Calculated properties

crystal, symmetry, system, functional, remark, result, experimental value
B2 rhodium aluminide, -, -, LDA, -, bulk modulus 222 GPa, -
ZnSnO3, C2/m, -, GGA-PBEsol, -, theoretical band gap 0.57 eV, "ZnSnO3 (R-3): band gap = 3.7 eV (powder, optical absorption)"
Cd6S3SeTe2, P3m1, -, PET-MAD-S 1.6 (machine-learned potential), without LO-TO splitting, highest zone-center phonon frequency 289 cm-1, -
Cs2Ge2Cl3Br3, P-4m2, at 2 GPa, PET-OMAD-S (machine-learned potential), -, volume 28.7 Å³/atom, -
Pt2Pd2GeSi, Cm, "ε_[010] = +2.4%, uniaxial", r²SCAN, doubtful, energy relative to the unstrained cell 2.977 meV/atom, -
Nb6WC2O5, P3m1, -, GGA-PBEsol, -, density 8.536 g/cm³; mean distance to the nearest neighbour 2.201 Å; lattice constant a 2.908 Å; lattice constant c 22.45 Å; mean distance from the O site to its 6 nearest neighbours 2.298 Å, -
LuAgSb4O12, P-1, -, GGA-PBEsol, -, formation energy -1.52 eV/atom, -
CsCl-type LiHg, -, -, PET-MAD-S 1.6 (machine-learned potential), -, bulk modulus 36 GPa, -
La2FeAl3, R-3m, -, GGA-PBE, -, density of states within about 0.2 eV of the Fermi level 0.868 states/eV per atom; spin polarisation near the Fermi level -28.40 %; largest spin moment on one atom 2.427 μB, -
LaScAl2O6, P-3m1, +0.5% biaxial strain in the (10-10) plane, GGA-PBE, -, volume 12.2 Å³/atom, -
PtS, P42/mmc, -, r²SCAN, -, theoretical smallest direct gap 0.837 eV, "optical gap = 0.8 eV (300 K, direct)"
ZrVSi4, P2, -, r²SCAN, -, density 4.830 g/cm³; mean distance to the nearest neighbour 2.537 Å; lattice constant a 4.787 Å; lattice constant b 6.605 Å; lattice constant c 8.302 Å; β of the conventional cell 90.86 °, -
Li3Ag3PAs, P3m1, -, rSCAN, -, density of states within about 0.2 eV of the Fermi level 0.025 states/eV per atom, -
Mn5FeGe2, Amm2, -, r²SCAN, -, net magnetic moment 2.55 μB/atom, -
Sr2ZrTiO6, P4mm, -, GGA-PBE, -, theoretical smallest direct gap 2.678 eV, -
WMoS2Te2, P-6m2, "ε_[0001] = +1%, uniaxial", PET-OMAD-S+D3(BJ) (machine-learned potential), -, "energy relative to the unstrained cell 0.603 meV/atom; uniaxial stress, positive in tension 0.938 GPa", -
TaAsBr, P-3m1, at the lattice parameters of TaPBr, GGA-PBE, -, density of states within about 0.4 eV of the Fermi level 0.450 states/eV per atom, -
BaBSiH, P3m1, -, GGA-PBEsol, -, lowest optical phonon at the zone centre (negative if imaginary) 174.3 cm⁻¹, -
Ga3NAs2, P3m1, -, GGA-PBEsol, -, volume 18.8 Å³/atom, -
NaV4Fe3O12, R-3, -, PBE+U, -, lattice constant a 10.50 Å; lattice constant c 6.532 Å, -
W2Mo, P-3m1, "under biaxial strain of +3% in the (0001) plane, other dimensions fixed", SCAN, -, density of states within about 0.2 eV of the Fermi level 0.455 states/eV per atom; mean Fermi velocity 8.044 10⁵ m/s, -
CsCl-type CoGa, -, +1% (110) biaxial strain, SevenNet-0 (machine-learned potential), -, "energy relative to the unstrained cell 2.104 meV/atom; mean in-plane stress, positive in tension 2.694 GPa", -
NiZnInSn, P3m1, -, SevenNet-0 (machine-learned potential), -, formation energy -0.17 eV/atom, -
Mn2Fe5NiB4, Pm, -, PET-OMat-S (machine-learned potential), -, bulk modulus 160 GPa, -